Computed values

We ran BEEF-vdW on Na3VTe4 (space group R3m) (pressurized to 3 GPa) and found that its volume is 28.0 Å³ per atom. We ran MACE-MPA-0 (machine-learned potential) on Pd2InSn (space group P4/mmm) (remark: doubtful: the cell is unstable against strain in DFT) and found that its elastic constant C11 is 118.8 GPa, its elastic constant C12 is 73.15 GPa, its elastic constant C13 is 79.44 GPa, its elastic constant C33 is 91.40 GPa and its elastic constant C44 is -10.42 GPa. When Zr4ZnC2Bi (space group P-6m2) (+2% (10-10) biaxial strain, out-of-plane dimension fixed) is calculated with r²SCAN, the density of states within about 0.2 eV of the Fermi level is 0.545 states/eV per atom, the energy relative to the unstrained cell is 11.30 meV/atom and the mean in-plane stress, positive in tension is 4.830 GPa. When CaZn7O12 (space group Im-3) is calculated with optPBE-vdW, the energy of formation is -1.15 eV per atom. When PtC2O4 (space group P21/c) is calculated with HSE, the computed band gap is 2.69 eV. We ran LDA on InSeBr (space group P63mc) (remark: doubtful) and found that its mean electron mass is 0.42 electron masses. When Fe2WCSn (space group P4/mmm) (in the Fe2CrCSn lattice) is calculated with GGA-PBEsol, the density of states within about 0.2 eV of the Fermi level is 0.733 states/eV per atom, the spin polarisation near the Fermi level is -12.44 %, the shear modulus (Hill average) is 141.5 GPa, the Young's modulus (Hill average) is 369.4 GPa, the elastic constant C11 is 467.9 GPa and the elastic constant C12 is 177.5 GPa. We ran SOGGA11 on Ti4AuC2As (space group P-6m2) (under uniaxial strain of +4.5% in the [11-20] direction, other dimensions fixed) and found that its density of states within about 0.2 eV of the Fermi level is 0.774 states/eV per atom, its energy relative to the unstrained cell is 18.72 meV/atom and its uniaxial stress, positive in tension is 9.742 GPa. When KNbO3 (space group Pm-3m) (+2% uniaxial strain along [001]) is calculated with vdW-DF-C09, the energy relative to the unstrained cell is 5.854 meV/atom and the uniaxial stress, positive in tension is 7.257 GPa. We ran WC on ReFeCoGe (space group F-43m) and found that its density of states within about 0.2 eV of the Fermi level is 0.893 states/eV per atom, its mean Fermi velocity is 2.314 10⁵ m/s, its spin polarisation near the Fermi level is 16.61 % and its largest spin moment on one atom is 1.588 μB. When CdCr2SnO6 (space group R3) is calculated with DD-RSH-CAM, the computed band gap is 4.36 eV. When Cs2PtBi2 (space group Cmcm) is calculated with r²SCAN, the energy of formation is -0.49 eV per atom. In experiments on ScAl3C3 (P63/mmc), the volume is 11.68 Å³/atom (diffraction). We ran HSE on ScAl3C3 (space group P63/mmc) and found that its volume is 11.5 Å³ per atom. When BaCa2ZnSi2O8 (space group P-3m1) is calculated with GGA-PBEsol, the volume is 12.4 Å³ per atom. When MoAlO2 (space group R-3m) (at 8 GPa) is calculated with PBEsol+DMFT, the largest lasting moment of a d shell in the paramagnet is 0.093 μB, the largest instantaneous moment of a d shell is 1.612 μB and the mass enhancement of the quasiparticles is 1.116. We ran HSE on HgFeRh4Al2 (space group P4/mmm) (remark: without LO-TO splitting) and found that its top optical phonon is 330 cm⁻¹.